Crystal	Symmetry	System	Method	Remark	Result	experimental value
thortveitite-type indium disilicate	-	ε<sub>biax</sub> = +2.25% in the (100) plane	PBE+D3(BJ)	-	volume 13 Å³/atom	unstrained In2Si2O7 (C2/m): volume 11.89 Å³/atom (300 K, diffraction)
Ce<sub>2</sub>ZrO<sub>6</sub>	P-3m1, No. 164	-	BLYP+U	doubtful	hole mass (harmonic mean over directions) 2.504 m_e	-
RhCo	R-3m, No. 166	-	TPSS	-	density of states within about 0.2 eV of the Fermi level 1.408 states/eV per atom; mean Fermi velocity 3.711 10⁵ m/s; spin polarisation near the Fermi level -28.54 %; largest spin moment on one atom 1.821 μB	-
RbGaCuN2	P-4m2	+2% uniaxial strain along [001]	DFT (LDA)	-	volume 17 Å³/atom	-
MnP-type iron arsenide	Pnma, No. 62	ε<sub>biax</sub> = +1.5% in the (100) plane	DFT (PBE)	-	largest spin moment on one atom 0.960 μB	unstrained FeAs (MnP type, Pnma): ordered moment 0.51 μB (for Fe, double helix)
SnGe	Pmma, No. 51	uniaxial [100] strain of +0.8%	LAK	-	theoretical band gap 0.0 eV	-
VSe2	-	sheet, +1.6% biaxial strain in its plane	DFT (PBEsol)	not the ground state; without LO-TO splitting	top optical phonon 354 cm-1	-
PbCdSe<sub>2</sub>	R3m, No. 160	at a pressure of 4 GPa	HSE06@PBE	-	theoretical smallest direct gap 2.070 eV	-
GeSiO<sub>4</sub>	C2, No. 5	uniaxial [001] strain of -1.5%	rSCAN	doubtful	hole mass (harmonic mean over directions) 4.243 m_e	-
Sb<sub>2</sub>CO<sub>5</sub>	Imm2, No. 44	-	SevenNet-l3i5+D3(BJ) (machine-learned potential)	-	energy of formation -1.2 eV/atom	-
TiMo<sub>5</sub>	P2/m, No. 10	-	DFT (PBE)	-	density of states within about 0.2 eV of the Fermi level 0.606 states/eV per atom	-
InGaAsSb	R3m	-	DFT (r2SCAN)	-	volume 29 Å³/atom	-
Sn<sub>2</sub>SbI	P-6m2, No. 187	-	DFT (LDA)	-	density of states within about 0.2 eV of the Fermi level 0.171 states/eV per atom; mean Fermi velocity 6.333 10⁵ m/s; Poisson's ratio (Hill average) 0.302; longitudinal speed of sound in a polycrystal 3.170 km/s; transverse speed of sound in a polycrystal 1.687 km/s; elastic Debye temperature 176.2 K	-
SnSi5Ge6	C2	+1% uniaxial strain along [010]	DFT (PBEsol)	-	hole mass (harmonic mean over directions) 0.117 m_e; energy relative to the unstrained cell 0.671 meV/atom; uniaxial stress, positive in tension 0.995 GPa	-
Pb4TeSe3	Pm-3m	-1.2% uniaxial strain along [111]	DFT (PBEsol)	-	energy relative to the unstrained cell 0.414 meV/atom; uniaxial stress, positive in tension -0.395 GPa	-
GaAlN<sub>2</sub>	R3m, No. 160	-	DFT (LDA)	-	energy of formation -1.3 eV/atom	-